DFT results

- monoclinic Cd3GeO4 (space group Cm): rev-vdW-DF2 formation energy -1.2 eV per atom
- SnTiS4, nanosheet, -1.2% biaxial strain in its plane: PET-MAD-S 1.6 (machine-learned potential) energy relative to the unstrained cell 3.068 meV/atom, mean in-plane stress, positive in tension -1.138 N/m
- wurtzite gallium(III) nitride (space group P6_3mc): DFT (PBEsol) volume 11 Å³ per atom [lab value: volume = 11.52 Å³/atom (diffraction)]
- monoclinic SnGeSi4N8 (space group Pm), -1.5% uniaxial strain along [001]: DFT (PBEsol) calculated band gap 2.8 eV